HSE06 run on Y3Co4As4 (space group Immm) finished: density of states within about 0.4 eV of the Fermi level = 0.303 states/eV per atom
PBEsol run on TiFe2Al (space group P4/mmm, No. 123), (100) biaxial strain, ε_∥ = -2.25%, ε_⊥ = 0 finished: mean distance to the nearest neighbour = 2.456 Å, shortest distance from Fe to its first shell of neighbours = 2.454 Å, longest distance from Fe to its first shell of neighbours = 2.464 Å
r2SCAN run on FeGaSi (space group C2/m, No. 12) finished: net moment = 0.2 μB/atom
r2SCAN+D4 run on C20H16Br2 (space group P-1, No. 2), at p = 3 GPa finished: volume = 9 Å³/atom; vs measured: C20H16Br2 (P-1) at ambient pressure: volume 10.60 Å³/atom (133 K, diffraction)
SevenNet-l3i5 (machine-learned potential) run on Ti2FeIr (space group P4/mmm, No. 123) finished: shear modulus (Hill average) = 52.51 GPa, Young's modulus (Hill average) = 145.6 GPa, elastic constant C11 = 270.1 GPa, elastic constant C12 = 178.7 GPa, elastic constant C13 = 181.9 GPa, elastic constant C33 = 309.2 GPa
SevenNet-0 (machine-learned potential) run on FeMnAl2 (space group P4/mmm, No. 123) finished: volume = 12 Å³/atom
HSE06+D3 run on SeF6 (space group Im-3m, No. 229), at p = 6 GPa finished: lattice constant a = 5.617 Å, density = 3.617 g/cm³, mean distance to the nearest neighbour = 1.684 Å, mean distance from the Se site to its 6 nearest neighbours = 1.684 Å
r2SCAN+rVV10 run on FeGe4O4 (space group Ibam) finished: density = 4.911 g/cm³, mean distance to the nearest neighbour = 1.807 Å, lattice constant c = 6.306 Å, mean distance from the Ge site to its first shell of neighbours = 1.750 Å
HSE06+D3 run on tetragonal BiOBr (space group P4/nmm, No. 129), biaxially strained by -1.5% in the (001) plane finished: onset of strong absorption (10 per μm) = 4.559 eV, reflectance at 589 nm = 16.93 %, refractive index at 589 nm = 2.398, extinction coefficient at 589 nm = 0.000, refractive index at 193 nm = 2.727, extinction coefficient at 193 nm = 2.118; vs measured: BiOBr (layered BiOBr, P4/nmm): refractive index 2.2 (nanostructure, at 1550 nm, in the basal plane, spectral ellipsometry)
r2SCAN run on In4SnSe8 (space group R3m, No. 160), [1-100] axis strained uniaxially by +1.5% finished: volume = 28 Å³/atom
HSE06 run on TiW2 (space group P6_3/mmc, No. 194) finished: elastic constant C33 = 363.3 GPa, elastic constant C44 = 69.92 GPa, Poisson's ratio (Hill average) = 0.326, longitudinal speed of sound in a polycrystal = 5.143 km/s, transverse speed of sound in a polycrystal = 2.611 km/s, elastic Debye temperature = 338.5 K
HSE06 run on FrTlMnF5 (space group Pmmm) finished: bulk modulus = 22 GPa
PBEsol run on Mg4Zn3Se5Te2 (space group R3m, No. 160) finished: energy of formation = -0.8 eV/atom
vdW-DF2 run on AlGaTe2 (space group Cm) (remark: doubtful) finished: mean electron mass = 0.28 m_e
mBEEF run on Ba2ZrS2Te2 (space group I4/mmm, No. 139), [001] axis strained uniaxially by +1.5% finished: energy relative to the unstrained cell = 1.082 meV/atom, uniaxial stress, positive in tension = 0.801 GPa
r2SCAN run on Pb3CdSe2Te2 (space group R-3m, No. 166), (11-20) biaxial strain, ε_∥ = +1.5%, ε_⊥ = 0 finished: mean electron mass = 0.17 m_e